Computed values

| Formula | Space group | Case | measured | Theory | Remark | Result |
|---|---|---|---|---|---|---|
| Al2GaAs3 | - | thin film exposing the (100) face, t_film ≈ 8 Å, surface ∥ parent {110}_cubic | - | GGA-PBEsol | - | valence band maximum below the vacuum level 5.2 eV |
| HfNbCN | R3m | neutral Hf vacancy, 28-atom cell | - | LDA | - | density of electronic states g(E) within roughly 0.4 eV on either side of the Fermi level 0.259 states/eV per atom |
| orthorhombic diniobium pentoxide | Pmmn | (010) slab, 19.3-Å-thick slab | Nb2O5 (phase not stated): ionisation energy 7.79 eV | LDA | - | valence band maximum below the vacuum level 6.0 eV |
| CaAu2Cd | - | (110) film, about 7 Å thick | - | optB86b-vdW | doubtful | density of electronic states g(E) within roughly 0.2 eV on either side of the Fermi level 0.426 states/eV per atom |
| Hf2NbTi5Si8 | Pmm2 | Na substituting for Hf (site 1 of 2), 1 in 4 | - | PET-OMat-S (machine-learned potential) | - | ΔE_sub 2.4 eV |
| tetragonal SnTiBa2O6 | P4/mmm | - | - | MS2 | - | computed band gap 2.1 eV |
| rhombohedral Bi2Te2S | R3m | 2D sheet, 3-layer-thick film | bulk Bi2Te2S (R-3m): band gap 0.22 eV (polycrystal, from the Seebeck coefficient against temperature) | LDA | doubtful: the gap is so narrow that the bands may be crossed or inverted | computed band gap 0.1 eV |
| Ge3N4 | I-43d | neutral N vacancy, 28-atom cell, N-rich | - | MACE-MPA-0+D3(BJ) (machine-learned potential) | - | defect formation enthalpy ΔH_f 1.9 eV |
| HgMnO3 | Pm-3m | - | - | r²SCAN | doubtful | density of electronic states g(E) within roughly 0.4 eV on either side of the Fermi level 0.161 states/eV per atom; spin polarisation near the Fermi level 19.26 % |
| α-molybdic anhydride | - | 2D sheet, 2-layer-thick film | bulk MoO3 (Pnma): band gap 2.8 eV (powder, diffuse reflectance) | optB88-vdW | - | computed band gap 1.8 eV |
| cubic Rh4MgCaO8 | F-43m | - | - | MACE-MPA-0 (machine-learned potential) | - | G_VRH 27.10 GPa; isotropic Young's modulus in the Voigt–Reuss–Hill (VRH) scheme 76.65 GPa; highest Γ-point phonon frequency of the simulation cell 562.7 cm-1 |
| rhombohedral TlSbPBr | R3m | (11-20) slab, 6.0-Å-thick slab | - | GGA-PBEsol | - | specific surface energy 0.3 J m-2 |
| rhombohedral ordered Ga0.8Al0.2As | R3m | (11-20) slab, 4.1-Å-thick slab | - | optB88-vdW | doubtful: it includes the strain energy of another functional's geometry | specific surface energy 0.6 J m-2 |
| trigonal ordered Ge0.875Si0.125 | P3m1 | neutral silicon vacancy (V_Si), supercell of 32 atoms, under germanium-rich conditions | - | GGA-PBE | - | defect formation enthalpy ΔH_f 2.2 eV |
| ordered Sb2S1.5Te1.5 | - | germanium at the antimony position (Ge_Sb) (next to 1 S) in a sheet, 1 out of 8 | - | GGA-PBE | doubtful | M_tot per cell 0.318 μB; maximum spin magnetic moment on a single atom 0.033 μB |
| trigonal Sn2GeSeTe2 | P3m1 | neutral tin vacancy (V_Sn) (next to 6 Te), supercell size: 24 atoms, reference: pure elements | - | GGA-PBEsol | doubtful | defect formation enthalpy ΔH_f 0.8 eV |